Compound & Symmetry & Theory & Enthalpy of formation [eV atom⁻¹] & experiment \\
\hline
LiCu2SbS4 & I-42m & r²SCAN+rVV10 & -0.53 & - \\
MgZn2-type ZrFe₂ & - & r2SCAN & -0.20 & ZrFe2 (Fd-3m): formation enthalpy = -75 kJ/mol (298.15 K, value recommended from a review of earlier thermodynamic measurements) \\
Sc-In compound ScIn₇ & Fm3̄m, no. 225 & r2SCAN & -0.15 & - \\
Hf-Co-In-Sn compound Hf₄Co₂In₄Sn & P2/m, no. 10 & r2SCAN & -0.34 & - \\